Calculated properties

Q: What does HSE06 give for LiRuF6 [P312] (+1% biaxial strain in the (11-20) plane)?
A: The largest spin moment on one atom is 1.893 μB, the energy relative to the unstrained cell is 0.454 meV/atom and the mean in-plane stress, positive in tension is 0.572 GPa.

Q: What does r2SCAN give for wolframite-type NiMoO4 [P2/c] (-3% biaxial strain in the (001) plane) (remark: not the ground state)?
A: The largest spin moment on one atom is 1.617 μB, the energy relative to the unstrained cell is 17.79 meV/atom and the mean in-plane stress, positive in tension is -9.380 GPa.
When unstrained NiMoO4 (C2/m) is measured, the ordered moment is 1.62 μB (for Ni, 1.5 K, neutron powder diffraction).

Q: What does HSE06 give for copper chromium selenide (CuCrSe₂) [R3m] (P = 15 GPa)?
A: The largest spin moment on one atom is 2.971 μB.

Task: estimate the vdW-DF-C09 result for iron gold fluoride (FeAuF₆) [R3̄].
Answer: largest spin moment on one atom 3.690 μB

Task: estimate the vdW-DF2 result for manganese chromium sulfide (MnCr₂S₄) [P1̄] (keeping the MnCr₂Se₄ lattice).
Answer: largest spin moment on one atom 4.077 μB
Measurements on unstrained MnCr2S4 (Fd-3m) find an ordered moment of 4.7 μB (for Mn, at 4.2 K, by neutron diffraction).

Q: What does HLE17 give for ordered MgVI₀.₅Br₃.₅ [Cm] (remark: not the ground state)?
A: The largest spin moment on one atom is 2.823 μB.

Q: What does r2SCAN give for NiSnF6 [R-3] (at 2.5 GPa)?
A: The largest spin moment on one atom is 1.767 μB.

Q: What does HSE06 give for nickel gallium oxide (NiGaO₃) [P6₃/mmc]?
A: The largest spin moment on one atom is 1.302 μB.

Q: What does LDA give for CuGeF₆ [P1̄]?
A: The largest spin moment on one atom is 0.744 μB.

Task: estimate the DD-r2SCANH result for sodium molybdenum thallium fluoride (NaMoTl₂F₆) [Fm3̄m] ((111) biaxial strain, ε = -1%).
Answer: largest spin moment on one atom 2.015 μB

Q: What does PBEsol+SOC give for RuNO₂F₆ [Cmmm] (P = 6 GPa)?
A: The largest spin moment on one atom is 2.031 μB and the largest orbital moment on one atom, in size is 0.036 μB.

Task: estimate the PBEsol+SOC result for GdOF [R3̄m].
Answer: largest spin moment on one atom 6.743 μB and largest orbital moment on one atom, in size 0.016 μB

Q: What does AM05 give for Cu2CrInO4 [C2/m] (remark: not the ground state)?
A: The largest spin moment on one atom is 2.776 μB.

Task: estimate the v2-sregTM result for cesium vanadium sulfide (CsVS₂) [C2/c].
Answer: largest spin moment on one atom 0.001 μB

Task: estimate the LDA result for VInSbF₆ [P3] ((0001) biaxial strain, ε = +2%).
Answer: largest spin moment on one atom 2.297 μB

Task: estimate the LDA result for calcium manganese fluoride (CaMnF₆) [R3̄] (-3% uniaxial strain parallel to [0001]).
Answer: largest spin moment on one atom 2.786 μB

Task: estimate the SCAN+rVV10 result for Co₂P₂O₇ [C2/m].
Answer: largest spin moment on one atom 2.745 μB

Q: What does HSE06 give for Ba2MnTeO6 [Fm-3m] (-0.75% biaxial strain in the (001) plane) (remark: not the ground state)?
A: The largest spin moment on one atom is 4.417 μB, the energy relative to the unstrained cell is 0.971 meV/atom and the mean in-plane stress, positive in tension is -1.515 GPa.
Experimentally, unstrained Ba2MnTeO6 (Fm-3m) has an ordered moment of 4.34 μB (for Mn, 2.1 K, neutron powder diffraction).

Task: estimate the PBEsol result for calcium manganese chromium selenide (CaMnCr₄Se₈) [F4̄3m] (+1% [111] uniaxial strain, lateral dimensions fixed).
Answer: largest spin moment on one atom 4.217 μB, energy relative to the unstrained cell 0.666 meV/atom and uniaxial stress, positive in tension 0.969 GPa

Task: estimate the HSE06 result for YRuO3 [Pnma].
Answer: largest spin moment on one atom 0.697 μB
Experiment gives YRuO3 (Pnma) an ordered moment of 0.33 μB (for Ru, 1.7 K, neutron powder diffraction).

Q: What does HSE06 give for NaFeO₆Br [P312] (keeping the NaFeO₆I lattice)?
A: The largest spin moment on one atom is 1.950 μB.

Task: estimate the PBEsol result for AgCuF6 [R-3] (+1.2% biaxial strain in the (11-20) plane).
Answer: largest spin moment on one atom 0.591 μB, energy relative to the unstrained cell 0.971 meV/atom and mean in-plane stress, positive in tension 0.957 GPa

Task: estimate the SCAN+rVV10 result for sodium manganese tin sulfide (Na₂MnSnS₄) [I4̄] ((001) biaxial strain, ε = +3%).
Answer: largest spin moment on one atom 4.379 μB

Q: What does r2SCAN+D4 give for SrCuO₆I [P312] (+0.75% uniaxial strain parallel to [11̄00])?
A: The largest spin moment on one atom is 1.018 μB, the energy relative to the unstrained cell is 0.337 meV/atom and the uniaxial stress, positive in tension is 1.070 GPa.

Task: estimate the HSE06 result for nickel sulfide (NiS₂) [Pa3̄] (keeping the AgS₂ lattice).
Answer: largest spin moment on one atom 1.626 μB
When unstrained NiS2 (phase not stated) is measured, the ordered moment is 1.17 μB (for Ni, antiferromagnetic phase).

Task: estimate the PBEsol result for manganese chromium selenide (MnCr₂Se₄) [P1̄].
Answer: largest spin moment on one atom 3.874 μB

Q: What does PBEsol+SOC give for ErPdBi [F-43m]?
A: The largest spin moment on one atom is 2.421 μB and the largest orbital moment on one atom, in size is 3.359 μB.

Q: What does LC-ωPBE give for CuSiO₃ [Pmma] (-1.5% uniaxial strain parallel to [010]) (remark: not the ground state)?
A: The largest spin moment on one atom is 0.768 μB.

Task: estimate the PBEsol result for CsLiMnTe2 [I-4m2] (+1.6% biaxial strain in the (001) plane) (remark: not the ground state).
Answer: largest spin moment on one atom 4.354 μB, energy relative to the unstrained cell 2.011 meV/atom and mean in-plane stress, positive in tension 0.639 GPa

Q: What does LDA give for Rb₂MoOBr₅ [I4mm]?
A: The largest spin moment on one atom is 0.762 μB.

Q: What does rVV10 give for CuSeO₃ [P1̄] (remark: not the ground state)?
A: The largest spin moment on one atom is 0.594 μB.
Experimentally, CuSeO3 (monoclinic, P21/c) has an ordered moment of 0.73 μB (for Cu, 1.5 K, neutron diffraction).

Q: What does HISS give for strontium chromium tungsten oxide (Sr₂CrWO₆) [I4/m]?
A: The largest spin moment on one atom is 2.549 μB.